{"formula": "C1 Si1 Sn6", "sg": "P3m1", "case": "-0.75% (0001) biaxial strain", "xc": "hybrid DFT (HSE06)", "average volume per atom [A^3/atom]": 27.7}
{"formula": "MoRuAu", "sg": "Fmm2", "xc": "N12", "average volume per atom [A^3/atom]": 15.6}
{"formula": "intermetallic MgPtPdSn", "sg": "F-43m", "xc": "DFT (LDA)", "average volume per atom [A^3/atom]": 16.1}
{"formula": "lithium ruthenium bromide (LiRuBr4)", "sg": "I-4", "xc": "r²SCAN+rVV10", "average volume per atom [A^3/atom]": 29.9}
{"formula": "sodium strontium aluminum fluoride (NaSrAlF6)", "sg": "P312", "xc": "PET-MAD-S 1.6 (machine-learned potential)", "average volume per atom [A^3/atom]": 14.0, "experiment": "NaSrAlF6 (Pna21): volume = 12.72 Å³/atom (diffraction)"}
{"formula": "ordered InP0.25Sb0.75", "sg": "P3m1", "xc": "vdW-DF", "average volume per atom [A^3/atom]": 36.2}
{"formula": "Ge1 Si2", "sg": "I-4m2", "case": "-1% (001) biaxial strain", "xc": "DFT (PBEsol)", "average volume per atom [A^3/atom]": 20.6}
{"formula": "potassium barium bismuth antimonide (K2Ba2BiSb)", "sg": "P-4m2", "xc": "PET-MAD-S 1.6 (machine-learned potential)", "average volume per atom [A^3/atom]": 47.6}
{"formula": "Rb2InBiI6", "sg": "R-3", "case": "-1.2% biaxial strain in the (11-20) plane", "xc": "DFT (r2SCAN)", "average volume per atom [A^3/atom]": 48.1}
{"formula": "H3 I1 Si1", "sg": "Pmn2_1", "case": "pressure: 4.5 GPa", "xc": "CHGNet 0.3.0+D3(BJ) (machine-learned potential)", "average volume per atom [A^3/atom]": 13.5, "experiment": "H3 I1 Si1 (P21/c) at ambient pressure: volume = 19.59 Å³/atom (diffraction)"}
{"formula": "Ir5Al4Ge", "sg": "P4/mmm", "case": "+2% uniaxial strain along [110]", "xc": "DFT (PBEsol)", "average volume per atom [A^3/atom]": 13.7}
{"formula": "MgHg3RhNi", "sg": "C2/m", "case": "at 12 GPa", "xc": "MACE-MPA-0 (machine-learned potential)", "average volume per atom [A^3/atom]": 18.5}
{"formula": "Cu2 Ge1 Se3 Te1 Zn1", "sg": "Cm", "xc": "hybrid DFT (HSE06)", "average volume per atom [A^3/atom]": 23.4}
{"formula": "Al6 As2 P3 Sb1", "sg": "P3m1", "xc": "PET-MAD-S 1.6 (machine-learned potential)", "average volume per atom [A^3/atom]": 22.7}
{"formula": "diphosphorus trisulfide (P2S3)", "sg": "P2_1/c", "xc": "rVV10", "remark": "doubtful: two programs disagree under rVV10", "average volume per atom [A^3/atom]": 23.0}
{"formula": "ordered Sn0.25Si0.125Ge0.625", "sg": "Cm", "case": "+3% (001) biaxial strain", "xc": "GFN1-xTB (tight binding)", "average volume per atom [A^3/atom]": 26.4}